Computed values

Experiment gives unstrained BiFeO3 (rhombohedrally distorted perovskite, R3c) an ordered moment of 4.11 μB (single crystal, for Fe). When rhombohedral BiFeO3 (-1% uniaxial strain along [0001]) is calculated with r²SCAN, the maximum local spin moment is 3.878 μ_B. When Ba2SnMnO6 (Fm-3m) is calculated with GGA-PBEsol (remark: not the ground state), the maximum local spin moment is 2.486 μ_B.